DFT results

With PBEsol, we obtain for YbCs₂BrCl₃ (space group Cmmm, no. 65) (remark: 4f levels left out) a computed band gap of 4.88 eV.
Calculations on C₁₀H₈Cl₂CuI₂N₂ (space group P1̄, no. 2) (uniaxial strain ε = +1.5% along [100]) with HSE06+D3(BJ) yield a computed band gap of 3.01 eV.
With HSE06, we obtain for TaLiO₃ (space group Pnma, no. 62) a computed band gap of 4.16 eV. Measurements on TaLiO3 (R3c) find an optical gap of 4.64 eV (single crystal, optical absorption).
With WC, we obtain for Pt2In (space group P63/mmc) (+1% biaxial strain in the (0001) plane) a computed band gap of 0.00 eV.
Calculations on Sc8AsP3Te4 (space group R-3m) (on the lattice of Sc8AsP3Se4) with vdW-DF-cx yield a computed band gap of 0.00 eV.
Calculations on C₄H₁₂F₄O₂S₂Pb₂ (space group P1̄, no. 2) (external pressure of 4.5 GPa) with r2SCAN+rVV10 yield a computed band gap of 4.15 eV.
With DD-r2SCANH, we obtain for Sr₂GeS₃ (space group C2/c, no. 15) a computed band gap of 3.58 eV.
With optB88-vdW, we obtain for Sc₂Sr₃O₆ (space group I4/mmm, no. 139) (shear strain of +6.75% between the [100] and [001] directions) a computed band gap of 2.63 eV.
Calculations on Cd₂Pb₂S₃Se (space group R3m, no. 160) (lattice fixed to that of Pb₂Zn₂S₃Se) with HSE06 yield a computed band gap of 1.00 eV.
With optB86b-vdW, we obtain for Ti8Ru3Cu5 (space group P4mm) a computed band gap of 0.00 eV.
With HSE06, we obtain for AlBi₂S₄I (space group C2/m, no. 12) (under biaxial strain of -1% in the (001) plane) a computed band gap of 2.07 eV.
Calculations on Ga₂In₄N₃As₃ (space group P3m1, no. 156) (under biaxial strain of +2.25% in the (0001) plane) with HSE06 yield a computed band gap of 0.00 eV.
Calculations on C₃H₂₀N₄Se₁₀ (space group Fmm2, no. 42) (lattice fixed to that of C₃H₂₀N₄S₁₀) with B1WC yield a computed band gap of 2.02 eV.
With HSE06, we obtain for MnTe₅F (space group P1̄, no. 2) a computed band gap of 0.00 eV.
With HSE06, we obtain for AlSc₃YN₅ (space group Imm2, no. 44) a computed band gap of 1.29 eV.
With r2SCAN, we obtain for AuFe (space group R3̄m, no. 166) (collinear AFM, moments changing sign from one (101̄1) plane to the next) a computed band gap of 0.00 eV.
With r2SCAN, we obtain for C10H6Cl2N2S2 (space group P-1) (at 2 GPa) a computed band gap of 2.55 eV.
With HSE06, we obtain for orthorhombic PdTi martensite (uniaxial strain ε = +0.5% along [001]) a computed band gap of 0.00 eV.
With SOGGA, we obtain for ScSe₃ (space group Cmcm, no. 63) (uniaxial strain ε = +2.4% along [010]) a computed band gap of 0.00 eV.
With PBE0-1/3, we obtain for Al₂Zn₂N₂SO (space group Pm, no. 6) (lattice fixed to that of Zn₂Ga₂N₂SO) a computed band gap of 3.37 eV.
Calculations on ZnSn₄SeTe₄ (space group R3m, no. 160) with HSEsol yield a computed band gap of 0.00 eV.
With HSE06, we obtain for In₂Au₄Sr (space group I4/mmm, no. 139) a computed band gap of 0.00 eV.
Calculations on AlRbI₄O₁₂ (space group C2, no. 5) with SOGGA yield a computed band gap of 3.46 eV.
With PBEsol, we obtain for SnZrSe₂S₂ (space group P4̄, no. 81) (external pressure of 6 GPa) a computed band gap of 0.57 eV.
With SCAN, we obtain for Pb₄RhIr (space group P4/mmm, no. 123) a computed band gap of 0.00 eV.
With PBEsol, we obtain for La2Mn3ZnSn4 (space group P-4m2) (on the lattice of La2Mn3ZnGe4) a computed band gap of 0.00 eV.
With rVV10, we obtain for ZrTiSe₂Te₂ (space group C2/m, no. 12) (lattice fixed to that of HfZrSe₂Te₂) a computed band gap of 0.00 eV.
Calculations on Cs3Ag2I (space group P4/mmm) (+3% uniaxial strain along [100]) with HSE06 yield a computed band gap of 0.43 eV.
Calculations on Zn₅Se₄Te (space group P3m1, no. 156) with r2SCAN yield a computed band gap of 1.02 eV.
Calculations on Ni6AlTe2 (space group I4mm) (+3% uniaxial strain along [001], other dimensions held) with PBEsol yield a computed band gap of 0.00 eV.
With HSE06, we obtain for NiAl5 (space group P-3m1) a computed band gap of 0.00 eV.
With PBEsol, we obtain for Ca₅N₂SeS (space group Cm, no. 8) a computed band gap of 1.34 eV.